DFT results

Formula, Symmetry, Case, Functional, Theoretical direct band gap [eV], experimental value
tetragonal Ge2Si, I41/amd, "(110)-plane biaxial strain: +2%, cell clamped out of plane", sX-LDA, 0.703, -
tetragonal Zn4MgO5, I-4, -, HSE12s, 3.330, "Zn0.8Mg0.2O (alloy, Fm-3m): smallest direct gap = 4.73 eV (film, abstract says band gap)"
rhombohedral AlCdSbSe, R3m, -, HSE06, 1.230, -
monoclinic Nb2LuLaO8, Cm, -, HSE06, 4.549, -
rhombohedral AlBP2, R3m, [1-100]–[0001] shear strain: +3.6%, r2SCAN, 1.810, -
rhombohedral BaCN2, R-3m, +0.5% biaxial strain parallel to (0001), LC-ωPBE, 10.33, -
rhombohedral InYSSe, R3m, -, HSEsol, 2.377, -
Cs2PtF4Cl2, I4/mmm, "+2% uniaxial strain along [001], other dimensions held", MN12-SX, 3.881, -
orthorhombic Sn3CdO4, Amm2, -1% biaxial strain parallel to (001), vdW-DF2, 1.204, -
TaIrSn, F-43m, -, PBEsol, 1.540, "smallest direct gap = 2.4 eV (powder, diffuse reflectance)"
tetragonal Ga4PAs3, P-4m2, using the Al4PAs3 cell parameters, HSE06, 1.656, "Ga4PAs3 (alloy, F-43m): band gap = 1.72 eV (film, photoluminescence)"
rhombohedral PbCsBr3, R-3c, -, evGW0@r2SCAN, 3.354, -
monoclinic Na4HCl2Br, P2/m, -, HSE06, 4.981, -
In3AlP4, Amm2, -, HSE06, 1.902, "In3AlP4 (alloy, P63mc): band gap = 2.05 eV (nanostructure, 300 K, cathodoluminescence)"
trigonal Sn2As2Te5, P-3m1, "(0001)-plane biaxial strain: +2%, cell clamped out of plane", SCAN, 0.172, -
trigonal BaH2CdO2Cl2, P3m1, -, rev-vdW-DF2, 3.077, -
trigonal ZnLiNaS2, P3m1, -, HSE06, 3.122, "ZnLiNaS2 (alloy, P-3m1): band gap = 3.41 eV (UV-Vis transmission)"
orthorhombic SiC, Imm2, +1.5% biaxial strain parallel to (001), GFN1-xTB (tight binding), 2.019, "unstrained SiC (3C, F-43m): smallest direct gap = 6.0 eV (298 K)"
rhombohedral Cd4STe3, R3m, -, r2SCAN+SOC, 0.413, -
Li2RhO2F, P-3m1, -, optB88-vdW, 1.662, -
tetragonal TiCu2Ag2Te4, I-42m, -, vdW-DF-C09, 1.100, -
Mg2SiO4, Fd-3m, -1.5% uniaxial strain along [111], PBEsol+D3(BJ), 4.984, "unstrained Mg2SiO4 (forsterite, Pnma): optical gap = 7.5 eV (single crystal, onset of absorption, possibly excitonic, band gap may be higher, optical transmission)"
alpha-PbO2-type GeO2, Pbcn, -, GLLB-SC, 4.025, "GeO2 (rutile, P42/mnm): band gap = 4.68 eV (10 K, optical absorption)"
rhombohedral Li2KAs, R3m, using the KLi2P cell parameters, HSE06, 0.881, -